chalcopyrite CGSe(110) surface (7.8 Å thick layer) was studied in LDA, where its ionisation energy equals 5.33 eV.
Pb2SSe(100) surface in #129 (6.4 Å thick layer) was studied in TPSS, where its ionisation energy equals 4.53 eV.
Within HSE06@PBE, a free-standing 2D crystal of rhombohedral tungsten(IV) sulfide (3 ML) (remark: doubtful) is found to have an ionisation energy of 5.20 eV. As measured, WS2 (R3m) has an ionisation energy of 5.74 eV (film, 1 layer).
A free-standing 2D crystal of WSeTe in #164 (1 monolayer) was studied in GGA-PBE (remark: doubtful), where its ionisation energy equals 4.58 eV.
Within r²SCAN, Sc2AlN3(10-10) surface in #164 (10.8 Å thick layer) is found to have an ionisation energy of 4.02 eV.
Within PBE+D3(BJ), a free-standing 2D crystal of silicon diphosphide in #55 (1 monolayer) is found to have an ionisation energy of 5.41 eV.
Within HSE06@PBE, Zn2STe(11-20) surface in #156 (6.1 Å thick layer) is found to have an ionisation energy of 6.16 eV.
Within GGA-PBE, alpha-lithium metagallate(11-20) surface (8.7 Å thick layer) is found to have an ionisation energy of 5.94 eV.
rhombohedral perovskite lanthanum aluminum oxide(11-20) surface (8.0 Å thick layer) was studied in GGA-PBEsol, where its ionisation energy equals 6.23 eV.
BaCd2P2(10-11) surface in #164 (6.9 Å thick layer) was studied in LAK, where its ionisation energy equals 3.78 eV.
Within GGA-PBE, a free-standing 2D crystal of Ga2SeS is found to have an ionisation energy of 6.01 eV.
Cs2HfS3(010) surface in #11 (3.9 Å thick layer) was studied in HSE06@PBE, where its ionisation energy equals 5.25 eV.